DFT results

* La2CuO4 (Cmce), -1% biaxial strain in the (001) plane: PET-OMAD-S (machine-learned potential) (remark: doubtful: it relaxed to a cell whose proportions differ from the given one's by over 8%) energy relative to the unstrained cell 2.455 meV/atom, mean in-plane stress, positive in tension -2.762 GPa
* PoSe3 (Im-3m): MS0 volume 25.4 Å³/atom
* PdNi3Si2 (P-6m2): PET-OMat-S (machine-learned potential) elastic constant C11 223.5 GPa, elastic constant C12 288.5 GPa, elastic constant C13 115.3 GPa, elastic constant C33 262.3 GPa, elastic constant C44 34.47 GPa
* HfMnCoPt (Pmmm), +0.5% biaxial strain in the (001) plane: MACE-MPA-0 (machine-learned potential) energy relative to the unstrained cell 0.601 meV/atom, mean in-plane stress, positive in tension 1.288 GPa
* wurtzite InAs (P63mc), +1% uniaxial strain along [0001]: HSE06 hybrid DFT calculated band gap 0.40 eV [measured: InAs (wurtzite, P63mc): band gap 0.48 eV (nanostructure, 10 K, polarized photocurrent spectroscopy)]
* Hf3TiRh4Si4 (Cc): HSE06 hybrid DFT calculated band gap 0.00 eV
* Rb3KSr2Pb2 (Pm): DFT (PBEsol) volume 51.2 Å³/atom
* Cs2TeCl4Br2 (I4/mmm): DFT (PBEsol) hole mass (harmonic mean over directions) 1.460 m_e, shear modulus (Hill average) 6.17 GPa, Young's modulus (Hill average) 15.57 GPa, elastic constant C11 19.77 GPa, elastic constant C12 5.43 GPa
* La4SnPbO10 (P2/m), +3% uniaxial strain along [010]: HSE06 hybrid DFT longest distance from Sn to its first shell of neighbours 2.193 Å, mean transverse strain -1.017 %
* Ba2SrZr2PbO9 (P-3m1): DFT-LDA calculated band gap 3.05 eV
* Al (R-3m), at 5 GPa: r2SCAN meta-GGA volume 15.2 Å³/atom [measured: Al (Fm-3m) at ambient pressure: volume 16.60 Å³/atom (diffraction)]
* ZrTeSe (P1), P1 order with 67% unlike pairs: DFT (PBEsol) formation energy -1.06 eV/atom
* Pd4In3Sn2Sb (P3m1): vdW-DF-C09 density of states within about 0.2 eV of the Fermi level 0.359 states/eV per atom
* HgIn4P4Te (R3m): HSE06 hybrid DFT calculated band gap 0.34 eV
* Ti3V3Ir2 (R32): DFT (PBEsol) formation energy -0.55 eV/atom
* Ta2RhPt (Cmmm): TM calculated band gap 0.00 eV
* KTlBa2Br6 (R3): sX-LDA onset of strong absorption (10 per μm) 4.951 eV, reflectance at 589 nm 8.097 %, refractive index at 589 nm 1.795, extinction coefficient at 589 nm 0.000, refractive index at 193 nm 1.997, extinction coefficient at 193 nm 1.069
* PbZrO3 (Amm2), +1.5% shear strain between [100] and [010]: HSE06 hybrid DFT calculated band gap 3.69 eV
* CuLi8 (I4/mmm): r2SCAN meta-GGA (remark: doubtful) mean distance to the nearest neighbour 2.763 Å, lattice constant a 8.752 Å, lattice constant c 4.148 Å, mean distance from the Cu site to its 12 nearest neighbours 2.817 Å
* Pb2CdSnTe4 (R3m), -1.5% uniaxial strain along [0001], other dimensions held: DFT (PBEsol) energy relative to the unstrained cell 1.537 meV/atom, uniaxial stress, positive in tension -0.995 GPa
* PdAs2O6 (P-31m), +0.5% biaxial strain in the (10-10) plane: AM05 density of states within about 0.2 eV of the Fermi level 0.446 states/eV per atom
* C2HgN2Se2 (P21/c), -2% uniaxial strain along [010]: DFT-LDA calculated smallest direct gap 2.380 eV
* kesterite-type Cu2HgSnS4: HSE12s calculated band gap 0.87 eV [measured: Cu2HgSnS4 (I-42m): optical gap 0.9 eV (at an unstated temperature)]
* SrAl2TiO6 (R32), on the lattice of SrAl2ZrO6: r2SCAN meta-GGA calculated smallest direct gap 2.191 eV